sodium lanthanum oxide (Na<sub>3</sub>LaO<sub>3</sub>) (Pm-3m, No. 221) / HSE06 / theoretical minimum direct band gap: 2.33 eV / theoretical fundamental gap including spin–orbit effects: 2.19 eV
beta-PtO2 (Pnnm) / HSE06 / theoretical minimum direct band gap: 2.19 eV
CdSiP2 (I-42d) / r²SCAN+rVV10 / theoretical minimum direct band gap: 1.53 eV; vs experiment: smallest direct gap = 2.75 eV (chalcopyrite, 300 K, electroreflectance)
copper vanadium oxide (CuVO<sub>3</sub>) (C2/c, No. 15) / HSE06 / theoretical minimum direct band gap: 1.51 eV
bixbyite In<sub>2</sub>O<sub>3</sub> / HSE06 / theoretical minimum direct band gap: 2.60 eV / theoretical fundamental gap including spin–orbit effects: 2.59 eV; vs experiment: band gap = 2.9 eV (bixbyite, direct), optical gap = 3.75 eV (undoped)
CaGd2O4 (Fd-3m) / HSE06 / theoretical minimum direct band gap: 5.49 eV / theoretical fundamental gap including spin–orbit effects: 5.33 eV
calcium gallium oxide (Ca<sub>5</sub>Ga<sub>6</sub>O<sub>14</sub>) (Cmc2<sub>1</sub>, No. 36) / HSE06 / theoretical minimum direct band gap: 4.91 eV
Na2WO4 (Fd-3m) / HSE06 / theoretical minimum direct band gap: 6.76 eV / theoretical fundamental gap including spin–orbit effects: 6.75 eV
CuSbS (Pnma) / HSE06 / theoretical minimum direct band gap: 0.79 eV / theoretical fundamental gap including spin–orbit effects: 0.66 eV / density: 5.26 g/cm³ / energy above the lowest-energy combination of other phases: 13 meV atom⁻¹
rubidium barium iodide (RbBa<sub>2</sub>I<sub>5</sub>) (P2<sub>1</sub>/c, No. 14) / HSE06 / theoretical minimum direct band gap: 4.73 eV
Sr2AuSb (Fm-3m) / HSE06 / theoretical minimum direct band gap: 0.97 eV
gadolinium gallium oxide (GdGaO<sub>3</sub>) (Pnma, No. 62) / HSE06 / theoretical minimum direct band gap: 5.72 eV / density: 8.14 g/cm³ / energy above the lowest-energy combination of other phases: 39 meV atom⁻¹
Ba<sub>2</sub>Sr(CO<sub>3</sub>)<sub>3</sub> (P6<sub>3</sub>mc, No. 186) / HSE06 / theoretical minimum direct band gap: 6.12 eV
cesium sodium antimonide (CsNa<sub>2</sub>Sb) (Pmmn, No. 59) / HSE06 / theoretical minimum direct band gap: 1.02 eV / theoretical fundamental gap including spin–orbit effects: 0.92 eV
GaSbO<sub>4</sub>·H<sub>2</sub>O (P-1, No. 2) / HSE06 / theoretical minimum direct band gap: 3.53 eV
half-Heusler ScPdSb (F-43m, No. 216) / HSE06 / theoretical minimum direct band gap: 1.44 eV
Na2BaMg(PO4)2 (P-3) / HSE06 / theoretical minimum direct band gap: 7.37 eV
rubidium potassium sulfide (RbKS) (F-43m, No. 216) / HSE06 / theoretical minimum direct band gap: 3.46 eV / theoretical fundamental gap including spin–orbit effects: 3.12 eV
MnGa2Se4 (I-4) / HSE06 / theoretical minimum direct band gap: 2.69 eV / theoretical fundamental gap including spin–orbit effects: 2.64 eV / density: 4.73 g/cm³ / energy above the lowest-energy combination of other phases: -18 meV atom⁻¹; vs experiment: band gap = 2.67 eV (defective chalcopyrite, single crystal, 0 K, temperature-dependent optical absorption)
Li₃CuB₃O₇ (P1̄) / HSE06 / theoretical minimum direct band gap: 4.54 eV
Sr2Al2SiO7 (Cmm2) / HSE06 / theoretical minimum direct band gap: 5.98 eV / theoretical fundamental gap including spin–orbit effects: 5.84 eV; vs experiment: Sr2Al2SiO7 (tetragonal, P-421m): optical gap = 5.72 eV (powder, host absorption edge, undoped, diffuse reflectance)
Rb2KZn2F7 (I4/mmm) / HSE06 / theoretical minimum direct band gap: 7.93 eV
Mg<sub>3</sub>Se<sub>2</sub>S (Cc, No. 9) / HSE06 / theoretical minimum direct band gap: 3.81 eV
K<sub>3</sub>BAs<sub>2</sub> (C2/c, No. 15) / HSE06 / theoretical minimum direct band gap: 2.40 eV
orthorhombic perovskite CaTiO<sub>3</sub> / HSE06 / theoretical minimum direct band gap: 3.92 eV; vs experiment: smallest direct gap = 3.5 eV (orthorhombic perovskite, Gamma-Gamma, approximate)
VO(SeO<sub>3</sub>) (P2<sub>1</sub>/c, No. 14) / HSE06 / theoretical minimum direct band gap: 3.50 eV
AgSbTe (Pnma, No. 62) / HSE06 / theoretical minimum direct band gap: 0.15 eV / theoretical fundamental gap including spin–orbit effects: 0.00 eV
YPS<sub>4</sub> (P-1, No. 2) / HSE06 / theoretical minimum direct band gap: 3.15 eV / theoretical fundamental gap including spin–orbit effects: 3.05 eV
Mg4FeO5 (C2/m) / r²SCAN+U / theoretical minimum direct band gap: 2.43 eV
HgPdTeO6 (P-31c) / HSE06 / theoretical minimum direct band gap: 2.91 eV
triclinic Ag<sub>2</sub>Mo<sub>2</sub>O<sub>7</sub> / r²SCAN+U / theoretical minimum direct band gap: 2.12 eV; vs experiment: smallest direct gap = 2.71 eV (diffuse reflectance)
lanthanum tin sulfide (La<sub>2</sub>SnS<sub>5</sub>) (Pbam, No. 55) / HSE06 / theoretical minimum direct band gap: 0.73 eV